antiperovskite Ca<sub>3</sub>GeN was studied in PBE, where its volume equals 22.4 Å^3/atom. Experimentally, it has a volume of 21.53 Å³/atom (diffraction).
Within r2SCAN, Li<sub>3</sub>AsF<sub>6</sub> in No. 42 is found to have a volume of 11.3 Å^3/atom.
Sr<sub>2</sub>FeO<sub>3</sub>F in No. 123 was studied in r²SCAN+U, where its mass per unit volume equals 4.96 g/cm³ and its energy relative to the most stable decomposition products equals 76 meV/atom.
Within r2SCAN, Cu<sub>5</sub>Sn<sub>2</sub>S<sub>7</sub> in No. 5 is found to have a volume of 19.5 Å^3/atom. Measurements on it find a volume of 19.59 Å³/atom (293 K, diffraction).
Within r2SCAN, Zr<sub>2</sub>Fe in No. 140 (no spin) is found to have a formation enthalpy of 0.05 eV per atom.
Within HSE06, chlorine difluoride (ClF<sub>2</sub>) in No. 2 is found to have a calculated minimum direct band gap of 3.50 eV.
Within r2SCAN, ScRhF<sub>6</sub> in No. 148 is found to have a bulk modulus of 27 GPa.
Within r²SCAN+rVV10, CsV<sub>2</sub>OS<sub>2</sub> in No. 123 is found to have a volume of 19.5 Å^3/atom.
BaTeO2 in C2/m was studied in HSEsol, where its formation enthalpy equals -1.93 eV per atom.
LiSc<sub>5</sub>S<sub>8</sub> in No. 2 was studied in r2SCAN, where its net magnetic moment μ equals 0.00 Bohr magnetons per atom.
MoP<sub>3</sub>S<sub>2</sub> in No. 164 was studied in r²SCAN+rVV10, where its bulk modulus equals 44 GPa.
Within PBEsol, dicobalt nitride (Co<sub>2</sub>N) in No. 58 is found to have a volume of 8.8 Å^3/atom. As measured, it has a volume of 9.52 Å³/atom (diffraction).
Within r2SCAN, Mg<sub>4</sub>Nb<sub>2</sub>O<sub>9</sub> in No. 165 is found to have a −ΔE<sub>rxn</sub> with Si(s) of 1.74 eV per Si atom and a first-step silicon uptake by weight of starting material of 6.6 %.
Within r2SCAN, NaThReH<sub>6</sub> in No. 216 is found to have a volume of 10.4 Å^3/atom.
Eu<sub>2</sub>HF<sub>4</sub> in No. 166 was studied in r2SCAN, where its net magnetic moment μ equals 2.00 Bohr magnetons per atom.
CsGaSe<sub>3</sub> in No. 14 was studied in HSE06, where its calculated minimum direct band gap equals 2.80 eV. When it is measured, the optical gap is 2.17 eV (at an unstated temperature, by diffuse reflectance, on a powder).